Computed values

Formula, Symmetry, System, Functional, Result, experiment
rock salt BaSe, -, -, PBEsol, "mass density 5.113 g/cc; average nearest-neighbor distance 3.275 Å; length of lattice vector a 6.550 Å; ⟨dNN⟩ (Ba site, 6-fold coordination) 3.275 Å", "density = 5.02 g/cm³ (cubic, 298 K), a = 6.6 Å"
tetragonal Ru2Al3, I4/mmm, -, PBEsol, "mass density 6.981 g/cc; average nearest-neighbor distance 2.536 Å; length of lattice vector a 3.075 Å; c lattice constant 14.25 Å; ⟨dNN⟩ (Ru site, 10-fold coordination) 2.649 Å", -
cubic Sc4As3P, Pm-3m, -, PBEsol, mass density 4.664 g/cc; average nearest-neighbor distance 2.686 Å; length of lattice vector a 5.373 Å; average distance between As and its 6 nearest neighbours 2.686 Å; average distance between P and its 6 nearest neighbours 2.686 Å, -
hexagonal TaZr2NbN4, P-6m2, -, PBEsol, "mass density 9.634 g/cc; average nearest-neighbor distance 2.212 Å; length of lattice vector a 3.040 Å; c lattice constant 11.03 Å; ⟨dNN⟩ (Ta site, 6-fold coordination) 2.190 Å", -
rock-salt BaTe, Fm-3m, -, r²SCAN, "mass density 4.997 g/cc; average nearest-neighbor distance 3.531 Å; length of lattice vector a 7.062 Å; ⟨dNN⟩ (Te site, 6-fold coordination) 3.531 Å", "density = 5.13 g/cm³ (298 K), a = 6.986 Å (diffraction)"
NaSnAs, P63mc, -, PBEsol, "mass density 4.444 g/cc; average nearest-neighbor distance 2.807 Å; length of lattice vector a 4.003 Å; c lattice constant 11.66 Å; ⟨dNN⟩ (As site, 3-fold coordination) 2.692 Å", "a = 4.015, c = 11.766 Å (single crystal, 300 K, single-crystal X-ray diffraction)"
NaCl-type CsF, -, -, PBEsol, "mass density 4.804 g/cc; average nearest-neighbor distance 2.972 Å; length of lattice vector a 5.944 Å; ⟨dNN⟩ (Cs site, 6-fold coordination) 2.972 Å", "density = 4.64 g/cm³ (single crystal), a = 6.01 Å (rock-salt, 298 K)"
cubic Li3Sb, -, (001) plane strained biaxially by -0.8%, r²SCAN, mass density 3.421 g/cc; average nearest-neighbor distance 2.822 Å; smallest first-neighbour distance of antimony 2.822 Å; maximum distance from Sb to its first-shell neighbors 2.822 Å; ε⊥ (normal to the (001) plane) 0.951 %, "unstrained Li3Sb (β, Fm-3m): density = 3.29 g/cm³"